At the GW (G₀W₀@PBE) level, OsSnTe (space group Pmn2_1) shows a calculated smallest direct gap of 1.124 eV.
According to DFT-PBEsol, delafossite copper indium oxide ((10-10) in-plane biaxial strain of -0.5%) has a volume of 14 Å3/atom. Experiment gives unstrained CuInO2 (R-3m) a volume of 13.60 Å³/atom (diffraction).
According to DFT-PBEsol, ordered Cd0.5Zn0.5O (space group P3m1) has a mass density of 6.253 g/cm^3, an avg. NN distance rNN of 2.040 Å, a unit-cell parameter a of 3.371 Å, a lattice parameter c of 11.32 Å and an average nearest-neighbor distance at the 4-coordinate O site of 2.090 Å.
At the DFT-PBE level, Sc3InN4 (space group R-3m) shows a volume of 12 Å3/atom.
At the vdW-DF-cx level, tantalum(IV) oxide (space group P6_3/mmc) (remark: doubtful: it includes the strain energy of another functional's geometry) shows an enthalpy of formation of -2.4 eV per atom.
According to DFT (LDA), fcc titanium has an electronic DOS in a window of about ±0.4 eV centered on the Fermi energy of 1.572 states/eV per atom and a highest phonon frequency at q = 0 for the cell used in the calculation of 251.5 1/cm.
According to DFT-PBE, La2FeAlO6 (space group P4/mmm) (remark: doubtful) has a largest local magnetic moment (spin contribution) of 2.094 Bohr magnetons.
At the revTPSS level, diniobium pentoxide (space group Pmm2) (remark: doubtful: it includes the strain energy of another functional's geometry) shows an enthalpy of formation of -2.6 eV per atom. In the lab, Nb2O5 (phase not stated) shows a formation enthalpy of -454.7 kcal/mol (298 K).
According to AM05, Sc2InAlN4 (space group Pmmm) has an electron effective mass m* of 0.27 m₀.
At the r²SCAN0 level, ordered InP0.75As0.25 (space group Amm2) ([100]–[001] shear strain: +4.5%) shows a calculated VBM–CBM gap of 1.6 eV.
According to non-SCC DFTB (tight binding), carborundum (space group P-6m2) has a volume of 12 Å3/atom. Experiment gives SiC (R3m) a volume of 10.36 Å³/atom (diffraction).
At the DFT-PBEsol level, thortveitite-type YPS shows a Debye temperature (elastic) of 544.5 K.
At the DFT-PBEsol level, trichromium silicide (space group Fm-3m) ((110) in-plane biaxial strain of +2%) (remark: doubtful) shows a volume of 12 Å3/atom. Measurements on unstrained Cr3Si (Pm-3n) find a volume of 11.81 Å³/atom (diffraction).
At the DFT-PBE level, lead monotelluride (space group P6_3/mmc) shows a mass density of 7.727 g/cm^3, an avg. NN distance rNN of 3.304 Å, a unit-cell parameter a of 4.568 Å, a lattice parameter c of 7.962 Å and an average nearest-neighbor distance at the 8-coordinate Pb site of 3.474 Å. Measurements on PbTe (NaCl-type, Fm-3m) find a density of 8.219 g/cm³.
According to DFT-r2SCAN, In6Al2P7As (space group P3m1) has a directionally averaged hole effective mass (harmonic mean) of 0.269 m₀.
At the PET-OMAD-S (machine-learned potential) level, zinc-blende cadmium(II) telluride ((110) in-plane biaxial strain of +1%) (remark: without LO-TO splitting) shows a highest-frequency Γ mode without LO–TO splitting of 141 1/cm. In the lab, unstrained CdTe (F-43m) shows a highest zone-centre phonon of 141 cm⁻¹ (Raman scattering).